Calculated properties

HfAgCuIn [F-43m], (110) surface, 6.9 Å film | DFT (PBEsol) | theoretical band gap E_g: 0.00 eV
Ga4Au2Sc3 [#12], (0 0 1) face, 7.3 Å thick film | rev-vdW-DF2 | theoretical band gap E_g: 0.00 eV
ThBaSb2 [#166], (10-10) face, 9.3 Å thick film | HISS (remark: doubtful: the cells may differ in a second way, such as a distortion that only some of them made, so their differences needn't come from the stated change) | theoretical band gap E_g: 0.00 eV
RhIr4Nb5 [#123] | hybrid DFT (HSE06) | theoretical band gap E_g: 0.00 eV
HfNiGe [F-43m] | HSE03 | theoretical band gap E_g: 0.60 eV
PdSeO3 [C2/m] | optB88-vdW | theoretical band gap E_g: 0.67 eV [experimental value: PdSeO3 (P21/m): optical gap 2.71 eV (nanostructure, 2 layers, UV-vis absorption)]
PbSr2B3P3O15 [#5] | hybrid DFT (HSE06) | theoretical band gap E_g: 6.68 eV
dhcp iron monohydride | HISS | theoretical band gap E_g: 0.00 eV
Pd2Nb [#71], (0 1 0) face, 9.8 Å thick film | HSE03 | theoretical band gap E_g: 0.00 eV
B2NP [#115], (1 0 0) face, 7.2 Å thick film | TPSS (remark: doubtful: the gap is so narrow that the bands may be crossed or inverted) | theoretical band gap E_g: 0.12 eV
Cu8Sb, (110)-oriented slab, thickness ≈ 11 Å, Ag substituted for the outermost Cu | hybrid DFT (HSE06) | theoretical band gap E_g: 0.00 eV
IrMnTaTi, (110)-oriented slab, with a thickness of about 9 Å | DFT (r2SCAN) (remark: doubtful) | theoretical band gap E_g: 0.00 eV
calcium iridate (CaIrO3) [#62] | hybrid DFT (HSE06) | theoretical band gap E_g: 0.00 eV [experimental value: CaIrO3 (post-perovskite, Cmcm): band gap 0.34 eV (resistivity)]
magnesium bismuthide (Mg3Bi2) [#167], (0001) face, 14.3 Å thick film | DFT (r2SCAN) | theoretical band gap E_g: 0.72 eV [experimental value: Mg3Bi2 (amorphous): band gap 0.15 eV (film)]
Ir2UGe2 [#129], (1 0 0) face, 4.1 Å thick film | hybrid DFT (HSE06) (remark: not the ground state) | theoretical band gap E_g: 0.00 eV
PdGeS3 [Cmc21] | PBEsol+DMFT | theoretical band gap E_g: 0.84 eV
LaAgOSe [P4/nmm], (100) surface, 6.1 Å film | hybrid DFT (HSE06) | theoretical band gap E_g: 1.43 eV
NiHfSi2 [#129], (1 0 0) face, 7.3 Å thick film | r2SCAN+rVV10 | theoretical band gap E_g: 0.00 eV
tin arsenide (SnAs) [#160], 2D sheet, 2 layers thick | HSEsol+SOC | theoretical band gap E_g: 0.89 eV
AgZrHfMg [#99], (1 1 0) face, 4.5 Å thick film | hybrid DFT (HSE06) | theoretical band gap E_g: 0.00 eV
La2Pd6B [P-3m1], (0001) surface, 21.2 Å film | GAM | theoretical band gap E_g: 0.00 eV
ZnCoIrY2 [#44] | PBEsol+DMFT | theoretical band gap E_g: 0.00 eV
MoW4Ta3 [#123], (1 1 0) face, 4.5 Å thick film | r2SCAN+SOC | theoretical band gap E_g: 0.00 eV
H-phase AlTi2N, (10-10) face, 10.3 Å thick film | DFT (LDA) | theoretical band gap E_g: 0.00 eV [experimental value: bulk AlTi2N (MAX phase, P63/mmc): band gap 0 eV (a metal, no gap)]